First-principles data

[DFT-r2SCAN] B2O3 (Ia-3, #206): cell volume per atom = 10.4 Å³/atom [lab value: B2O3 (P3121): volume = 9.05 Å³/atom (diffraction)]
[HSE06, with the vacuum from r²SCAN] Ba3SrCaO(O2)4 (P4/nmm, #129), (001)-oriented surface: HSE06 E_vac − E_VBM at the most stable surface = 5.48 eV
[DFT-r2SCAN] La3GaO6 (Cmc2_1, #36), (110)-oriented surface: r2SCAN molecular adsorption energy of H2 = -0.12 eV
[DFT-r2SCAN] Y2HfGeN2 (P6_3/mmc, #194): magnetic moment per atom = 0.00 Bohr magnetons per atom
[r²SCAN+rVV10] Sr4IrO6 (R-3c, #167): G-modulus = 54 GPa, Young's modulus = 139 GPa
[DFT-r2SCAN] RbHf7N8 (P-6m2, #187): G-modulus = 128 GPa, Young's modulus = 318 GPa
[DFT-r2SCAN] Gd3Bi2O8 (Cm, #8) (remark: the magnetic order is undecided): maximum on-site magnetic moment = 6.87 μ_B, saturation magnetic polarisation Js = 0.00 T, min(E_non-FM) − EFM = -4 meV per magnetic atom
[r²SCAN+rVV10] Sb10F29 (Cm, #8): crystal density = 4.77 g/cc, formation energy with respect to competing phases = 23 meV atom⁻¹, cohesive energy = 3.81 eV atom⁻¹